Crystal  Symmetry  System  Theory  Remark  E_vac − E_CBM [eV]  lab value
BiSrO2Cl(100)  Cmcm, #63  t_film = 5.7 Å  r²SCAN  -  3.51  -
BeGeAs2(11-20)  P3m1, #156  t_film = 9.5 Å  rSCAN  -  4.75  -
CoAlO3  R-3  (0001) surface, 8.6 Å film  SCAN  -  5.54  -
Pb3SSeTe(100)  I4mm, #107  t_film = 6.5 Å  PBEsol  -  4.05  -
B2CS  -  sheet  LDA  doubtful  3.85  -
wurtzite indium phosphide(10-10)  -  t_film = 7.1 Å  RPBE+D3  -  3.70  InP (zincblende, F-43m): electron affinity = 4.38 eV
SnPbO2(11-20)  R3m, #160  t_film = 7.6 Å  r²SCAN  -  3.20  -
SnSSe  C2/m, #12  sheet, 1 layer thick  PBE+D3(BJ)  -  5.27  -
MgCu2O3  Pmmn  (100) surface, 8.0 Å film  LDA  -  4.66  -
Na3PS4  I-43m  (001) surface, 10.4 Å film  PBEsol  -  3.31  -
niningerite (magnesium sulfide)  -  (001)-oriented surface, t_film = 12.9 Å  WC  -  2.73  -
bismuth telluride  R-3m, #166  sheet, 2 ML  HSE06@PBE  -  4.21  Bi2Te3 (R-3m): electron affinity = 5.2 eV
low quartz (silica)  -  (0001)-oriented surface, t_film = 16.4 Å  SCAN  -  4.40  SiO2 (phase not stated): electron affinity = 0.9 eV
cuprite-type silver oxide(111)  -  t_film = 5.4 Å  PBEsol  -  4.66  -
ordered ZnS0.8Se0.2(11-20)  R3m, #160  t_film = 3.9 Å  PW91  -  3.04  -
HfSnO4  P21/m  (010) surface, 3.5 Å film  PBE0@PBE  -  4.21  -
PbCdSTe(11-20)  R3m, #160  t_film = 8.4 Å  r²SCAN  -  3.58  -
Hf2N2O(101)  I4/mmm, #139  t_film = 7.4 Å  HSE06@PBE  -  1.94  -
SnGeBr2I2  P2/m, #10  sheet, 2 ML  r²SCAN+rVV10  -  4.11  -
wurtzite SiGe  P63mc  (11-20) surface, 9.9 Å film, hydrogen-capped  PBE  -  3.28  -
zincblende cadmium selenide(110)  F-43m, #216  t_film = 13.2 Å  PBE  -  4.60  CdSe (P63mc): electron affinity = 4.95 eV (approximate value)
cassiterite (tin dioxide)  -  (001)-oriented surface, t_film = 4.8 Å  PBE0@PBE  -  5.27  SnO2 (P42/mnm): electron affinity = 5 eV
rocksalt silver chloride(001)  -  t_film = 11.2 Å  r²SCAN  -  4.20  AgCl (Fm-3m): electron affinity = 3 eV
indium antimonide  -  (110) film, t ≈ 9 Å, outermost Sb atoms replaced with As  PBE  -  4.16  -